Volume, by material and method

AgTcO4 (I41/a): measured: 13.84 Å³/atom (100 K, diffraction) | calculated: PBE 14.57 Å³/atom; SevenNet-l3i5 (machine-learned potential) 14.47 Å³/atom; LDA 12.18 Å³/atom; SevenNet-0 (machine-learned potential) 14.64 Å³/atom
C4H12CuN10O2 (P21/c): measured: 9.33 Å³/atom (294 K, diffraction) | calculated: r2SCAN+rVV10 8.75 Å³/atom
K4Au6S5 (P-62c): measured: 26.39 Å³/atom (diffraction) | calculated: r2SCAN+rVV10 25.82 Å³/atom; PBEsol 25.95 Å³/atom
Pr3InO (Pm-3m): measured: 24.73 Å³/atom (120 K, diffraction) | calculated: PBEsol 22.56 Å³/atom; r2SCAN+rVV10 24.93 Å³/atom; r2SCAN 25.3 Å³/atom; PBE 25.58 Å³/atom; MACE-MPA-0 (machine-learned potential) 25.4 Å³/atom
La(CN2)Cl (P21/m): measured: 15.92 Å³/atom (diffraction) | calculated: PBE 16.32 Å³/atom; LDA 15.22 Å³/atom; PBEsol 15.51 Å³/atom; r2SCAN 16.08 Å³/atom; r2SCAN+rVV10 15.84 Å³/atom
ZnS (P3m1): measured: 19.78 Å³/atom (diffraction) | calculated: r2SCAN 19.57 Å³/atom; PBEsol 19.24 Å³/atom; Stillinger-Weber (force field) 19.75 Å³/atom; PET-MAD-S 1.6 (machine-learned potential) 19.58 Å³/atom
C7H5BrO3 (P-1): measured: 11.01 Å³/atom (173 K, diffraction) | calculated: r2SCAN+rVV10 10.9 Å³/atom
Nd2W2O9 (P21/c): measured: 12.76 Å³/atom (290 K, diffraction) | calculated: r2SCAN 12.87 Å³/atom
C6H18CaN2O7 (C2/c): measured: 8.73 Å³/atom (213 K, diffraction) | calculated: r2SCAN+rVV10 8.34 Å³/atom
A15 V3Ge (Pm-3n): measured: 13.48 Å³/atom (diffraction); 13.69 Å³/atom (diffraction); 13.65 Å³/atom (diffraction) | calculated: PBEsol 13.02 Å³/atom; MACE-MPA-0 (a learned potential that was trained on PBE), at its own relaxed structure and not DFT's 13.14 Å³/atom; LDA 12.69 Å³/atom; r2SCAN 13.27 Å³/atom; PBE 13.52 Å³/atom
SrCd2Br6·8H2O (P21212): measured: 13.69 Å³/atom (293 K, diffraction) | calculated: r2SCAN+rVV10 13.12 Å³/atom
Tl2Ta2(HP5O16)(PO4)2 (P21/m): measured: 14.17 Å³/atom (diffraction) | calculated: r2SCAN 14.32 Å³/atom